NdVO4 [I41/amd] | revPBE+D3 (remark: 4f levels left out) | calculated direct gap E_g^dir 2.99 eV; vs measured: band gap 3.72 eV (optical absorption)
zircon-type dysprosium orthovanadate, single point on the r2SCAN geometry | B3LYP (remark: 4f levels left out) | calculated direct gap E_g^dir 4.77 eV; vs measured: optical gap 3.72 eV (roughly, at an unstated temperature, by diffuse reflectance, on a polycrystal)
antifluorite dipotassium selenide [Fm-3m, No. 225], lattice parameters and atomic positions from r2SCAN+rVV10 | mTASK | calculated direct gap E_g^dir 6.03 eV
KH3Se2O6 (potassium trihydrogen selenite) [Pbcn, No. 60] | LAK | calculated direct gap E_g^dir 5.15 eV; vs measured: optical gap 4.9 eV (single crystal, 298 K, approximate value, optical absorption edge)
LaCuOS (lanthanum copper oxysulfide) [P4/nmm, No. 129] | rVV10 | calculated direct gap E_g^dir 1.68 eV; vs measured: band gap 3.1 eV (ZrCuSiAs type, direct)
KSi2P3 [C2/c, No. 15] | HSEsol | calculated direct gap E_g^dir 1.70 eV
rock-salt BaSe [Fm-3m] | SCAN | calculated direct gap E_g^dir 2.58 eV; vs measured: smallest direct gap 3.66 eV (NaCl type, single crystal, 2 K, direct gap at X point)
TlBiS2 (thallium bismuth disulfide) [R-3m, No. 166] | vdW-DF3-opt2 | calculated direct gap E_g^dir 0.32 eV; vs measured: band gap 0.4 eV
Ti4O7 (tetratitanium heptaoxide) [P-1, No. 2] | r2SCAN0 | calculated direct gap E_g^dir 2.77 eV
Ba2B10O17 [P-1] | revTPSS (remark: it relaxed far from the starting structure) | calculated direct gap E_g^dir 6.02 eV
KBaB5O9 [P21/c], on the r2SCAN structure | an optimally tuned hybrid with spin-orbit coupling | calculated direct gap E_g^dir 8.83 eV
ilmenite sodium metabismuthate [R-3, No. 148] | HSE06 | calculated direct gap E_g^dir 2.83 eV
alpha-strontium monoaluminate, single point on the r2SCAN geometry | HSE06 | calculated direct gap E_g^dir 6.04 eV; vs measured: optical gap 6.5 eV (onset of fundamental absorption in VUV spectra)
Pb2V2O5(SeO3)2 [P-1, No. 2] | PBEsol | calculated direct gap E_g^dir 2.46 eV
OsO4 [C2/c] | PBE0 | calculated direct gap E_g^dir 5.98 eV
WCl4 (tungsten(IV) chloride) [C2/m, No. 12] | HSE06 | calculated direct gap E_g^dir 1.43 eV
Cs2AgVS4 [Fddd, No. 70] | r2SCAN0 | calculated direct gap E_g^dir 3.57 eV
rocksalt muriate of potash | rVV10 | calculated direct gap E_g^dir 4.87 eV; vs measured: band gap 8.5 eV (rock-salt, approximate)
K3Cu3Th2S7 [Cmcm, No. 63], single point on the r2SCAN geometry | LC-ωPBE | calculated direct gap E_g^dir 7.03 eV; vs measured: optical gap 2.49 eV (at an unstated temperature, by optical spectroscopy)
BaB6 [Pm-3m] | r2SCAN0 | calculated direct gap E_g^dir 1.12 eV
SmCrO3 [Pnma] | HSEsol (remark: 4f levels left out) | calculated direct gap E_g^dir 4.36 eV
tetragonal lithium yttrium tetrafluoride, single point on the r2SCAN geometry | G0W0@r2SCAN, plus r2SCAN's shift by spin-orbit coupling | calculated direct gap E_g^dir 12.52 eV; vs measured: band gap 10.0 eV (scheelite)
MgTe2O5 [Pbcn, No. 60] | PBE0 | calculated direct gap E_g^dir 4.11 eV
empressite (AgTe) | r²SCAN | calculated direct gap E_g^dir 0.57 eV; vs measured: band gap 0.73 eV (orthorhombic)
helvite (Be3Mn4Si3O12S) | rVV10 | calculated direct gap E_g^dir 2.34 eV
NaYTe4O10 [P4_2/nbc, No. 133] | PBE0 | calculated direct gap E_g^dir 5.28 eV
α-magnesium dihydride | r2SCANh | calculated direct gap E_g^dir 5.94 eV
MgB4 (magnesium tetraboride) [Pnma, No. 62] | HSE06 | calculated direct gap E_g^dir 1.16 eV
K2AgVS4 [Fddd, No. 70], lattice parameters and atomic positions from r2SCAN+rVV10 | G0W0@PBE | calculated direct gap E_g^dir 2.77 eV
Bi3O4Cl [C2/c], on the r2SCAN structure | HISS | calculated direct gap E_g^dir 4.15 eV
SiP2O7 [Pa-3] | B3LYP | calculated direct gap E_g^dir 8.08 eV
marcasite-type RuAs2 [Pnnm] | PBE0 | calculated direct gap E_g^dir 2.24 eV